Calculated properties

HSEsol gives Ba24LiSb6I29 (space group No. 8) a formation energy per atom of -1.78 eV atom⁻¹.
DFT-r2SCAN gives HfTiO4 (space group P21212) a formation energy per atom of -3.52 eV atom⁻¹. Experimentally, HfTiO4 (orthorhombic alpha-PbO2 type, disordered, Pbcn) has a formation enthalpy of -2034 kJ/mol (powder, 298 K, oxide-melt solution calorimetry with tabulated oxide enthalpies).
DFT-HSE06 predicts that In2Cu2O5 (space group No. 33) has a formation energy per atom of -1.22 eV atom⁻¹.
r2SCAN+rVV10 gives SiNH (space group No. 29) a formation energy per atom of -0.77 eV atom⁻¹.
DFT-r2SCAN predicts that PbSi9O20 (space group No. 82) has a formation energy per atom of -2.76 eV atom⁻¹.
DFT-r2SCAN predicts that Th3As5S (space group Pmmn) has a formation energy per atom of -1.33 eV atom⁻¹.
r2SCAN+D4 predicts that Nb3Te2Br4 (space group No. 2) has a formation energy per atom of -0.78 eV atom⁻¹.
DFT-r2SCAN predicts that Pt2La2O7 (space group No. 227) has a formation energy per atom of -2.13 eV atom⁻¹.
DFT-r2SCAN gives Re3CrN2 (space group No. 38) a formation energy per atom of -0.30 eV atom⁻¹.
DFT-r2SCAN predicts that pyrochlore Pt2Y2O7 has a formation energy per atom of -2.25 eV atom⁻¹.
DFT-r2SCAN predicts that Mo35TaN19 (space group No. 8) has a formation energy per atom of -0.38 eV atom⁻¹.
DFT-r2SCAN gives Zr4Si5Se (space group No. 63) a formation energy per atom of -0.88 eV atom⁻¹.
DFT-PBEsol predicts that Ta4GeC3 (space group No. 194) has a formation energy per atom of -0.62 eV atom⁻¹.
DFT-r2SCAN gives Ta2La3LiO8F4 (space group No. 88) a formation energy per atom of -3.67 eV atom⁻¹.
DFT-r2SCAN predicts that AlNi2Hf2Sb (space group No. 122) has a formation energy per atom of -0.70 eV atom⁻¹.
DFT-r2SCAN predicts that disilver oxide (space group No. 72) has a formation energy per atom of -0.13 eV atom⁻¹. Experiment gives Ag2O (Pn-3m) a formation enthalpy of -31.05 kJ/mol (298.15 K).
DFT-r2SCAN gives AuAgCuNa2KAs2 (space group No. 2) a formation energy per atom of -0.47 eV atom⁻¹.
DFT-HSE06 predicts that AlMg2SiSe4 (space group No. 164) has a formation energy per atom of -1.05 eV atom⁻¹.
r2SCAN+rVV10 predicts that Ag42Rb5 (space group No. 147) has a formation energy per atom of 0.02 eV atom⁻¹.
DFT-r2SCAN predicts that BaSr(O2)2 (space group C2/m) has a formation energy per atom of -2.07 eV atom⁻¹.
DFT-HSE06 gives silver metaborate (space group No. 9) a formation energy per atom of -1.58 eV atom⁻¹.
DFT-r2SCAN predicts that CaLaGe3 (space group Fddd) has a formation energy per atom of -0.76 eV atom⁻¹.
r2SCAN+rVV10 gives AgIn3Se5 (space group Cm) a formation energy per atom of -0.57 eV atom⁻¹.
r2SCAN+rVV10 gives AlGaSb2 (space group No. 115) a formation energy per atom of -0.22 eV atom⁻¹.